Calculated properties

We ran PBE on Nb₂HfCN₂ in I4/mmm, #139 and found that its volume per atom is 11.3 Å3/atom. When ordered GaAs₀.₇₅Sb₀.₂₅ in Cm, #8 ((001)-plane biaxial strain: +1%) is calculated with GFN1-xTB (tight binding), the volume per atom is 25.6 Å3/atom. When B2 nitinol in Pm3̄m, #221 is calculated with PBEsol, the volume per atom is 13.1 Å3/atom. In experiments on TiNi (P21/m), the volume is 13.68 Å³/atom (diffraction). We ran SevenNet-l3i5 (machine-learned potential) on Ba₂HfZrO₆ in Fm3̄m, #225 ((001)-plane biaxial strain: -1%) and found that its volume per atom is 14.9 Å3/atom. We ran PBEsol on HfGeSi₄N₈ in Pm, #6 (under uniaxial strain of +1.5% in the [010] direction) and found that its volume per atom is 11.9 Å3/atom. We ran PBE on Hf₃MoN₂ in Cc, #9 and found that its volume per atom is 14.4 Å3/atom. When Hf₂ZrTiO₈ in Pm, #6 ((001)-plane biaxial strain: -0.8%) is calculated with PET-MAD-S 1.6 (machine-learned potential), the volume per atom is 11.2 Å3/atom. We ran PET-MAD-S 1.6 (machine-learned potential) on W5GeSi2 in Ima2 (-1.2% biaxial strain in the (100) plane) and found that its volume per atom is 14.3 Å3/atom. We ran SevenNet-0 (machine-learned potential) on Sn₆O in P3̄1m, #162 (pressure: 8 GPa) and found that its volume per atom is 21.2 Å3/atom. We ran GFN1-xTB (tight binding) on ordered Ge₀.₇₅Si₀.₂₅ in Pmn2₁, #31 (under uniaxial strain of +0.75% in the [001] direction) and found that its volume per atom is 23.8 Å3/atom. When Sc₂GeHfO₇ in Cm, #8 is calculated with LDA, the volume per atom is 13.0 Å3/atom. We ran r2SCAN on ordered Sn₀.₅Ge₂.₅N₄ in Pm, #6 ((001)-plane biaxial strain: -3.6%) and found that its volume per atom is 12.4 Å3/atom. We ran PBE on ordered Hg₀.₅Zn₀.₅Se in P3m1, #156 and found that its volume per atom is 27.1 Å3/atom. We ran r2SCAN+D3(BJ) on AuTe₂Cl in Cmcm, #63 (under uniaxial strain of +1% in the [100] direction) and found that its volume per atom is 26.7 Å3/atom. In the lab, unstrained AuTe2Cl (Cmcm) shows a volume of 26.16 Å³/atom (diffraction). When NiCu2Al3 in P-3m1 is calculated with MACE-MPA-0 (machine-learned potential), the volume per atom is 12.7 Å3/atom. When InBAs₂ in P4̄m2, #115 is calculated with PBE, the volume per atom is 20.9 Å3/atom. When W₂MoPd₃Si₃ in I4mm, #107 is calculated with r2SCAN, the volume per atom is 14.4 Å3/atom. We ran PBE on LiNbS₃ in R3c, #161 and found that its volume per atom is 19.6 Å3/atom. We ran PBE on HfSnS₄ in R3̄m, #166 and found that its volume per atom is 22.2 Å3/atom. We ran PBEsol on Pb₄C₃Ge in P4̄m2, #115 ((001)-plane biaxial strain: -1%) and found that its volume per atom is 21.3 Å3/atom. We ran PBE+D3(BJ) on SnSiTe in P4/nmm, #129 and found that its volume per atom is 23.9 Å3/atom. When Hf2VN3 in P-3m1 is calculated with WC (remark: doubtful), the volume per atom is 10.5 Å3/atom. We ran PBE on Ba₂TiSnO₆ in P4/mmm, #123 and found that its volume per atom is 13.8 Å3/atom. We ran GFN1-xTB (tight binding) on fluorite-type CoSi2 in Fm-3m (-1% uniaxial strain along [111]) and found that its volume per atom is 13.6 Å3/atom. In experiments on unstrained CoSi2 (Fm-3m), the volume is 12.87 Å³/atom (diffraction). We ran PBE+D3(BJ) on GaSe in F-43m and found that its volume per atom is 28.4 Å3/atom. As measured, GaSe (P63/mmc) has a volume of 24.24 Å³/atom (diffraction). When YAlSe₃ in R32, #155 ((0001)-plane biaxial strain: -1%) is calculated with PBEsol, the volume per atom is 23.9 Å3/atom. When TaMn₆Al₃As₃ in P6̄m2, #187 is calculated with PBEsol, the volume per atom is 13.5 Å3/atom. When GaAlP2 in P3m1 is calculated with BLYP, the volume per atom is 22.2 Å3/atom. We ran PBE+U on Ti2SnO6 in C222 and found that its volume per atom is 21.7 Å3/atom. We ran LDA on Mg₂Sc₂AlGaO₈ in Pm, #6 and found that its volume per atom is 10.7 Å3/atom. We ran PET-OMat-S (machine-learned potential) on Mo2GaC MAX phase in P63/mmc (-1.2% biaxial strain in the (11-20) plane) and found that its volume per atom is 13.3 Å3/atom. We ran PBE on LiBaLaHf₃O₉ in P3m1, #156 and found that its volume per atom is 14.3 Å3/atom.